Simulation summary

DFT (LDA) predicts that B4Mn3 in No. 71 has a density of states within about 0.2 eV of the Fermi level of 0.500 states/eV per atom, a spin polarisation near the Fermi level of 9.13 % and a largest spin moment on one atom of 2.164 μB. Experimentally, it has an ordered moment of 2.92 μB (for Mn, the larger of two Mn sites' saturated moments, by neutron diffraction). DFT-PBEsol gives a (100)-cut slab of Nb3Ru5Ti2 (about 13 Å thick ({211} on the underlying cubic axes), with Al for the outermost Ru) a density of states within about 0.2 eV of the Fermi level of 0.622 states/eV per atom. hybrid DFT (HSE06) predicts that the (110) NbRu5Ti4 surface in No. 123 (8.7 Å film) has a density of states within about 0.2 eV of the Fermi level of 0.505 states/eV per atom. DFT (r2SCAN) predicts that a (10-11)-cut slab of As2LaZn2 (about 10 Å thick (on the ordered crystal's own axes), with Li for the outermost Zn) has a density of states within about 0.2 eV of the Fermi level of 0.196 states/eV per atom. DFT (r2SCAN) gives a (100) film of BaSrAu4 (about 7 Å thick ({11-20} on the underlying hexagonal axes), with Ni for the outermost Au) a density of states within about 0.2 eV of the Fermi level of 0.655 states/eV per atom, a spin polarisation near the Fermi level of -43.74 % and a largest spin moment on one atom of 0.747 μB. DFT-PBEsol predicts that a (100)-cut slab of Al2Co2Ti (about 11 Å thick, with Cu for the outermost Al) has a density of states within about 0.2 eV of the Fermi level of 0.778 states/eV per atom, a spin polarisation near the Fermi level of -8.16 % and a largest spin moment on one atom of 1.107 μB. DFT-PBEsol predicts that the (010) Ni4Pt3 surface in No. 71 (8.9 Å film) has a density of states within about 0.2 eV of the Fermi level of 1.543 states/eV per atom, a spin polarisation near the Fermi level of -58.75 % and a largest spin moment on one atom of 0.838 μB. DFT-PBEsol gives the (100) MoNi8 surface in No. 139 (7.4 Å film) a density of states within about 0.2 eV of the Fermi level of 1.400 states/eV per atom, a spin polarisation near the Fermi level of -53.22 % and a largest spin moment on one atom of 0.574 μB. DFT-PBEsol gives the (311) L12 Pt3Sn surface (6.0 Å film) a density of states within about 0.2 eV of the Fermi level of 0.686 states/eV per atom. DFT-PBEsol gives the (100) surface of Nb8W2Mo in C2/m (11.5 Å film) a density of states within about 0.2 eV of the Fermi level of 1.015 states/eV per atom. DFT (LDA) gives Rb2TiF5 in Immm a density of states within about 0.2 eV of the Fermi level of 0.503 states/eV per atom, a spin polarisation near the Fermi level of 100 % and a largest spin moment on one atom of 0.888 μB. hybrid DFT (HSE06) gives the (100) Ag2Au6In surface in No. 12 (8.7 Å film) a density of states within about 0.2 eV of the Fermi level of 0.247 states/eV per atom.